First-principles data

compound, symmetry, system, observed, functional, remark, result
hexagonal CdPbTe2, "P-6m2, No. 187", -, -, DFT (LDA), -, mean atomic volume 36.7 A^3/atom
monoclinic Ga6TaNb, "C2/m, No. 12", -, -, WC, -, calculated band gap Eg 0.00 eV
tetragonal FeCaO2, "P4/mmm, No. 123", -, -, DFT (PBE), -, electronic DOS in a window of about ±0.2 eV centered on the Fermi energy 0.457 states/eV per atom; mean magnitude of the group velocity on the Fermi surface 3.758 10⁵ m/s; electron spin polarization in an energy window around EF -56.57 %; highest spin moment of any atom 2.514 μB
TaW, Cmmm, -, -, DFT (PBE), -, electronic DOS in a window of about ±0.2 eV centered on the Fermi energy 0.756 states/eV per atom; mean magnitude of the group velocity on the Fermi surface 6.341 10⁵ m/s
tetragonal AlCu, "P4/mmm, No. 123", using the TiAl cell parameters, -, SevenNet-0 (machine-learned potential), -, softest optical mode frequency at q = 0 (negative if unstable) 69.73 1/cm
trigonal Al3NPAs, "P3m1, No. 156", uniaxial strain ∥ [0001]: +1.2%, -, DFT (PBEsol), "doubtful: the k-mesh, or the interpolation on it, may be too coarse", average nearest-neighbor distance 2.150 Å; shortest P nearest-neighbour distance 2.295 Å; maximum first-shell P–neighbour separation r_max 2.368 Å
tetragonal Ni5PdFeMn, "P4/mmm, No. 123", -2.25% isotropic strain within the (001) plane, -, DFT (LDA), -, electronic DOS in a window of about ±0.2 eV centered on the Fermi energy 0.868 states/eV per atom; electron spin polarization in an energy window around EF -23.70 %; highest spin moment of any atom 2.921 μB
rutile tin dioxide, "P4_2/mnm, No. 136", uniaxial strain ∥ [100]: -0.75%, "unstrained SnO2 (rutile (cassiterite), P42/mnm): highest zone-centre phonon = 773 cm⁻¹ (Raman)", DFT (PBE), without LO-TO splitting, highest phonon wavenumber at q = 0 (without LO–TO splitting) 687 1/cm
rhombohedral Al5NAs4, "R3m, No. 160", -, -, hybrid DFT (HSE06), -, calculated band gap Eg 0.50 eV
monoclinic Zn3MgO4, "Cm, No. 8", Cm ordering, -, DFT (LDA), -, D_calc 5.157 g/cm³; average nearest-neighbor distance 1.947 Å
α-gallium nitride, -, +0.75% isotropic strain within the (0001) plane, "unstrained GaN (wurtzite, P63mc): band gap = 3.4 eV (at Γ)", DFT (r2SCAN), -, calculated band gap Eg 2.22 eV
tetragonal TaTiO4, "P-4m2, No. 115", -, -, SevenNet-l3i5 (machine-learned potential), -, softest optical mode frequency at q = 0 (negative if unstable) -81.13 1/cm